First-principles data

1. nickel disilicide in Fm-3m, no. 225: DFT-r2SCAN volume 13.0 Å³/atom [experimental value: volume 13.17 Å³/atom (diffraction)]
2. Ca2Zn2SiGa in P-6m2, no. 187: DFT-HSE06 formation energy from the elements -0.39 eV atom⁻¹
3. CaCuF6 in R-3, no. 148, +0.8% equibiaxial strain in (0001): DFT-PBEsol spin polarisation near the Fermi level 99.98 %, largest on-site spin moment 0.518 μ_B, strain energy 0.155 meV per atom, mean biaxial stress (tension positive) 0.162 GPa
4. ZrCrAu8 in P4/m, no. 83: DFT (LDA) (remark: doubtful) spin polarisation near the Fermi level 43.52 %
5. NaAlSi in P6_3/mmc, no. 194: DFT-r2SCAN calculated bandgap energy 0.65 eV [experimental value: NaAlSi (P4/nmm): band gap 0 eV (a metal, no gap)]
6. TiAu2Cd in Fm-3m, no. 225: DFT-HSE06 mean density of states in a window of roughly ±0.2 eV centred on E_F 0.423 states/eV per atom, average Fermi velocity 6.140 10⁵ m/s
7. Zn2SSe in P6_3mc, no. 186: DFT-r2SCAN minimum optical phonon frequency ω_min at the Γ point (imaginary modes negative) 45.93 cm⁻¹, κ_l,avg (300 K) 15.73 W/(m K), lattice contribution to the thermal conductivity normal to the c axis at 300 K 16.20 W/(m K), c-axis lattice thermal conductivity at 300 K 14.79 W/(m K), average lattice thermal conductivity of the isotopically pure crystal at 300 K 16.51 W/(m K)
8. TiIrRhIn in I-4m2, no. 119: DFT-HSE06 mean density of states in a window of roughly ±0.2 eV centred on E_F 0.229 states/eV per atom, average Fermi velocity 7.915 10⁵ m/s
9. Al3ZnIn2 in P4/mmm, no. 123: optB88-vdW (remark: doubtful) mean density of states in a window of roughly ±0.2 eV centred on E_F 0.400 states/eV per atom
10. CdZn4Te5 in R3m, no. 160: r²SCAN+SOC CBM effective mass 0.10 m_0
11. Ba2ZrTaO6 in Fm-3m, no. 225: SevenNet-0 (machine-learned potential) minimum optical phonon frequency ω_min at the Γ point (imaginary modes negative) 89.66 cm⁻¹
12. gallium bismuthide in P4/nmm, no. 129: DFT-PBEsol bulk modulus K 44 GPa
13. rutile SnO2 in P42/mnm, -0.8% uniaxial strain along [110]: PET-OMat-S (machine-learned potential) volume 12.6 Å³/atom [experimental value: unstrained SnO2 (P42/mnm): volume 11.92 Å³/atom (diffraction)]
14. MgZn3S3Te in P3m1, no. 156: DFT-PBEsol calculated smallest valence-to-conduction band gap at the same k-point 0.470 eV
15. silicon carbide in P3m1, no. 156, +3% equibiaxial strain in (11-20): DFT (LDA) strain energy 31.16 meV per atom, mean biaxial stress (tension positive) 15.62 GPa
16. TaMo7 in Im-3m: r²SCAN+SOC volume 15.9 Å³/atom
17. BaSr2GaO in P4/mmm, no. 123: SOGGA volume 27.4 Å³/atom
18. TiVMo2O6 in R3, no. 146, (0001) biaxial strain, ε_∥ = +3.6%, ε_⊥ = 0: GAM magnetic moment per atom 0.55 μB per atom
19. Sn3Bi2Se6 in P-31m: DFT-HSE06 mean density of states in a window of roughly ±0.4 eV centred on E_F 0.075 states/eV per atom, highest Γ-point phonon frequency of the simulation cell 155.5 cm⁻¹
20. ScAl3N4 in P3m1, -0.5% biaxial strain in the (0001) plane: DFT (LDA) volume 11.0 Å³/atom
21. titanium orthosilicate in I4_1md, no. 109: r²SCAN+rVV10 CBM effective mass 2.20 m_0
22. Cs2MgPbSe4 in I-42m, no. 121, in the Cs2MgPbTe4 lattice: LDA+SOC (remark: without LO-TO splitting) highest phonon wavenumber at q = 0 (without LO–TO splitting) 243 cm⁻¹
23. LiNi2Sb in Fm-3m: SevenNet-0 (machine-learned potential) minimum optical phonon frequency ω_min at the Γ point (imaginary modes negative) 131.3 cm⁻¹
24. Ti4GaGeN2 in P-6m2, no. 187: r²SCAN+D3(BJ)-ATM mean density of states in a window of roughly ±0.2 eV centred on E_F 0.449 states/eV per atom